Computed values

- Y6C2NO3 (C2/m): GGA-PBEsol electronic density of states near the Fermi level (within about 0.4 eV) 0.135 states/eV per atom
- monoclinic SnPt2Se6 (C2/m, #12): r2SCAN+rVV10 E_form -0.5 eV/atom
- Ti2InAl3 (Cmmm): r2SCAN meta-GGA resistivity ρ at 300 K 15 μΩ cm
- trigonal ordered Ba0.5Sr0.5CaOSe (P3m1, #156): GGA-PBEsol Debye temperature (elastic) 250.0 K
- tetragonal AgIn3P2Se2 (P-4m2, #115): GGA-PBEsol shear modulus (VRH average) 20.95 GPa, aggregate Young's modulus Y (VRH) 56.28 GPa, stiffness matrix element C11 94.82 GPa, stiffness matrix element C12 33.55 GPa, stiffness matrix element C13 50.37 GPa, stiffness matrix element C33 79.15 GPa
- cubic Sr6N2BiSb (Fm-3m, #225): DFT-LDA E_form -1.1 eV/atom
- tetragonal AgInCl4 (I-4, #82), P = 6 GPa: DD-r2SCANH theoretical band gap Eg 4.8 eV
- rhombohedral Ta2GaC (R-3m, #166): PET-MAD-S 1.6 (machine-learned potential) B0 170 GPa
- orthorhombic NbPt2Cu (Pmmm, #47): PET-OMat-S (machine-learned potential) E_form -0.5 eV/atom
- tetragonal Co2Ni3Ag (P4/mmm, #123), -0.75% isotropic strain within the (001) plane: rVV10 electronic density of states near the Fermi level (within about 0.2 eV) 1.046 states/eV per atom, spin polarisation of the electronic states near the Fermi level -71.04 %, maximum local spin moment 1.692 μB
- tetragonal MgCu2Al3 (P4/mmm, #123): GGA-PBEsol electronic density of states near the Fermi level (within about 0.2 eV) 0.301 states/eV per atom, shear modulus (VRH average) 52.96 GPa, aggregate Young's modulus Y (VRH) 133.3 GPa, stiffness matrix element C11 167.4 GPa, stiffness matrix element C12 41.32 GPa, stiffness matrix element C13 64.69 GPa
- tetragonal ZrRuIrSi2 (I-4m2, #119): HISS cell volume per atom 15 Å^3/atom
- tetragonal Nb2Pt (P4/nmm, #129): r2SCAN+SOC cell volume per atom 17 Å^3/atom
- BeCd2ZnTe4 (R3m): MS0 cell volume per atom 30 Å^3/atom
- monoclinic BaC2 (C2/c, #15): r2SCAN meta-GGA theoretical band gap Eg 2.4 eV
- tetragonal Rh5Ru (P4/mmm, #123): r2SCAN meta-GGA cell volume per atom 14 Å^3/atom
- orthorhombic NbRuIrCo (Pmmm, #47): LAK theoretical band gap Eg 0.0 eV
- rhombohedral NaAsS2 (R-3m, #166), cell parameters taken from NaAsSe2: mBEEF theoretical smallest direct gap 1.992 eV [expt.: unstrained NaAsS2 (P21/c): band gap = 2.23 eV]
- PdAl (R-3m): TM cell volume per atom 14 Å^3/atom
- orthorhombic MgTiAg4 (Cmmm, #65): HSE06 hybrid DFT Debye temperature (elastic) 266.0 K
- rhombohedral ordered Mg0.5Cd0.5Se (R3m, #160): GGA-PBEsol E_form -0.9 eV/atom
- rhombohedral CuGaSi2O6 (R32, #155): SevenNet-0 (machine-learned potential) (remark: without LO-TO splitting) maximum zone-center phonon frequency (no LO-TO splitting) 813 cm-1
- tetragonal ZrSn2Ga (I4/mmm, #139): HSEsol theoretical band gap Eg 0.0 eV
- CoAuSn4 (P4/mmm): r2SCAN meta-GGA resistivity ρ at 300 K 18 μΩ cm